Within PET-OMat-S (machine-learned potential), AlCu2Ni (#65) (remark: without LO-TO splitting) is found to have a highest phonon wavenumber at q = 0 (without LO–TO splitting) of 316 cm^-1.
Within LDA, fcc Ni is found to have a net spin moment of 0.54 μB per atom. Experiment gives it a saturation moment per atom of 0.604 μB (fcc, 0 K).
FeSi-type RuGe ((111)-plane biaxial strain: -2%) was studied in PBE, where its atomic volume equals 14.2 Å^3/atom.
Within PBE, YOCl (#67) (in the unit cell of NdOCl) (remark: doubtful) is found to have a harmonic average of the effective mass of holes over crystal directions of 1.325 m_0.
Ir2CoSi6 (#164) (in the unit cell of CoNi2Si6) was studied in rSCAN, where its density of states within about 0.2 eV of the Fermi energy equals 0.258 states/eV per atom.
SnSi5Ge6 (#8) (+2.4% [100] uniaxial strain) was studied in GFN1-xTB (tight binding), where its computed Eg equals 0.16 eV.
W3Ni (Pm-3m) was studied in PBEsol, where its density of states within about 0.2 eV of the Fermi energy equals 0.768 states/eV per atom, its mean Fermi velocity ⟨vF⟩ equals 5.436 10⁵ m/s, its Hill-averaged shear modulus GH equals 90.28 GPa, its isotropic Young's modulus in the Voigt–Reuss–Hill (VRH) scheme equals 245.8 GPa, its second-order elastic constant C11 equals 344.8 GPa and its second-order elastic constant C12 equals 271.7 GPa.
SnCdN2 (#156) (at 3 GPa) was studied in PBE+D3(BJ), where its atomic volume equals 15.4 Å^3/atom.
SnZnAs2 (#160) was studied in LDA, where its atomic volume equals 24.2 Å^3/atom. In the lab, SnZnAs2 (I-42d) shows a volume of 25.04 Å³/atom (diffraction).
Within PET-MAD-S 1.6+D3(BJ) (machine-learned potential), BiSbSeTe2 (#160) (-2.4% [0001] uniaxial strain) is found to have a total energy per atom referenced to zero strain of 2.166 meV/atom and an applied uniaxial stress (σ > 0 for tension) of -0.855 GPa.
ordered Mg0.5Zn0.5O (#160) ((0001)-plane biaxial strain: +1.5%) was studied in PBE, where its atomic volume equals 12.5 Å^3/atom.
Within HSE06@PBE, MgS2 (#166) (strained +4.5% in shear between [0001] and [1-100]) is found to have a computed Eg of 2.07 eV.
Within PET-MAD-S 1.6 (machine-learned potential), CaF2-type CoSi2 ((110)-plane biaxial strain: +0.8%) is found to have a total energy per atom referenced to zero strain of 1.138 meV/atom and a direction-averaged in-plane stress σip (positive for tension) of 1.870 GPa.
ordered Ba0.25Sr0.75F2 (#221) was studied in PBE, where its ν (Hill average) equals 0.296, its longitudinal sound velocity vl (polycrystalline) equals 4.808 km s⁻¹, its transverse sound velocity vt of the polycrystalline aggregate equals 2.590 km s⁻¹ and its Debye temperature derived from elastic moduli equals 330.4 K.
Within PBEsol, ordered NiGe0.5Si0.5 (#26) (-1.5% [010] uniaxial strain) is found to have a density of states within about 0.2 eV of the Fermi energy of 0.259 states/eV per atom, a total energy per atom referenced to zero strain of 1.020 meV/atom and an applied uniaxial stress (σ > 0 for tension) of -1.744 GPa.
Within PBEsol, inverse trirutile Cr2WO6 (P42/mnm) (no spin) is found to have a unit-cell parameter a of 4.625 Å, a unit-cell parameter c of 8.125 Å, a D_calc of 7.333 g/cc and a ⟨dNN⟩ of 1.892 Å. Experiment gives Cr2WO6 (P42/mnm) a = 4.582, c = 8.87 Å (diffraction) and a density of 6680 kg/m³.